Simulation summary

crystal & space group & system & functional & remark & result & measured \\
\hline
TiNbMn₂ & P4/mmm, No. 123 & - & GGA-PBEsol & - & volume 13.3 Å³/atom & - \\
BaSrTa4O12 & P2/m & - & MACE-MPA-0 (machine-learned potential) & - & elastic Debye temperature 399.1 K & - \\
BaAg₂SnS₂Se₂ & C2, No. 5 & -2% biaxial strain in the (001) plane & GGA-PBEsol & - & energy relative to the unstrained cell 3.250 meV/atom; mean in-plane stress, positive in tension -1.029 GPa & - \\
Pd₂Ga₃ & P-3m1, No. 164 & - & SG4 & - & lowest optical phonon at the zone centre (negative if imaginary) 102.2 cm⁻¹ & - \\
CsHSe & P21/m & - & r2SCAN+D3(BJ)-ATM & - & mean electron effective mass 0.38 m_e & - \\
wurtzite BP & - & -3.6% uniaxial strain along [0001] & r²SCAN & - & volume 11.3 Å³/atom & unstrained BP (F-43m): volume = 11.68 Å³/atom (diffraction) \\
WNb2Mo3 & Cmmm & - & HSE & - & density of states within about 0.2 eV of the Fermi level 0.422 states/eV per atom & - \\
MgBi₄O₈ & P-1, No. 2 & - & HSE & - & longest distance from O to its first shell of neighbours 2.379 Å & - \\
CaYCuAl & F-43m, No. 216 & - & HSEsol & - & lowest optical phonon at the zone centre (negative if imaginary) 69.56 cm⁻¹ & - \\
Ru5TiSi4 & P4/mmm & - & HSE & - & calculated band gap 0.00 eV & - \\
TiTeSe4 & C2/m & - & r2SCAN+rVV10 & doubtful: the gap is so narrow that the bands may be crossed or inverted & calculated smallest direct gap 0.179 eV & - \\
half-Heusler TiIrAs & F-43m, No. 216 & -0.5% biaxial strain in the (001) plane & PBEsol+DMFT & - & largest lasting moment of a d shell in the paramagnet 0.000 μB; largest instantaneous moment of a d shell 1.540 μB & - \\
TaAg2Cu3 & P4mm & - & r²SCAN & - & density of states within about 0.2 eV of the Fermi level 0.490 states/eV per atom & - \\
hexagonal Sc₃In & - & - & OFR2 & - & density of states within about 0.2 eV of the Fermi level 1.835 states/eV per atom & - \\
Cu₂HgSnSe₂Te₂ & Fmm2, No. 42 & - & r²SCAN & - & longest distance from Cu to its first shell of neighbours 2.561 Å & - \\
LiTaOsPb & F-43m, No. 216 & - & PET-OMat-S+D3(BJ) (machine-learned potential) & - & formation energy -0.02 eV/atom & - \\
LiPbSeI & R3m, No. 160 & - & rMS-RPBEl & - & hole mass (harmonic mean over directions) 0.797 m_e & - \\
Sr2ZrPbO6 & Pm & - & r2SCAN+rVV10 & - & volume 18.7 Å³/atom & - \\
PtNO₂F₆ & Cmmm, No. 65 & at 2 GPa & HSE06+D3(BJ) & - & volume 12.4 Å³/atom & - \\
RbLiTa₂O₆ & Pmm2, No. 25 & on the lattice of KLiTa2O6 & Hartree-Fock & - & calculated smallest direct gap 12.06 eV & - \\
NaLi₂H₃I₂ClBr₃ & P1, No. 1 & - & r²SCAN & doubtful & hole mass (harmonic mean over directions) 3.141 m_e & - \\
B₃As₂Sb & Imm2, No. 44 & +3% uniaxial strain along [010] & DD-r2SCANH & - & calculated band gap 1.15 eV & - \\
NaGaSbH & P3m1 & - & GGA-PBEsol & without LO-TO splitting & highest zone-center phonon frequency 1534 cm-1 & - \\
Ba₆ZrSe₅S₃ & Fmm2, No. 42 & - & PET-OMAD-S+D3(BJ) (machine-learned potential) & - & transverse speed of sound in a polycrystal 2.217 km/s; elastic Debye temperature 228.9 K & - \\
WMoSn & I4/mmm & - & HSE & - & lowest optical phonon at the zone centre (negative if imaginary) 66.24 cm⁻¹ & - \\
LaRu₂GeP & I4mm, No. 107 & +1% biaxial strain in the (001) plane & HSE & - & density of states within about 0.2 eV of the Fermi level 0.323 states/eV per atom; energy relative to the unstrained cell 3.496 meV/atom; mean in-plane stress, positive in tension 3.237 GPa & - \\
Sr₂RuH₆ & Fm-3m, No. 225 & +3% biaxial strain in the (001) plane & r²SCAN & - & lowest optical phonon at the zone centre (negative if imaginary) 121.7 cm⁻¹; mean electronic relative permittivity 3.937; long-wavelength refractive index (mean over directions) 1.984; birefringence (extraordinary less ordinary index) -0.011 & - \\
SrMgAuGa & R3m, No. 160 & - & GGA-PBEsol & - & elastic constant C33 33.00 GPa; elastic constant C44 15.07 GPa; Drude plasma energy (mean over directions) 4.487 eV; Drude plasma energy (in the basal plane) 5.085 eV; Drude plasma energy (along c) 2.947 eV; resistivity times mean free path, ρλ (mean over directions) 16.57 10⁻¹⁶ Ω m² & - \\
MgGeN₂ & I-42d, No. 122 & at 3 GPa & GGA-PBEsol & - & volume 11.5 Å³/atom & - \\
MnTiF₆ & Fm-3m, No. 225 & - & DD-r2SCANH & - & largest spin moment on one atom 4.526 μB & - \\
Ta₂Nb₄Mo₃W₃ & I4/mmm, No. 139 & - & AM05 & - & density of states within about 0.4 eV of the Fermi level 0.715 states/eV per atom; energy of mixing from TaNb2Mo3 and TaNb2W3 in the P4/mmm structure 0.680 meV/atom & - \\
VCo & P2/m & - & r²SCAN & - & volume 11.4 Å³/atom & - \\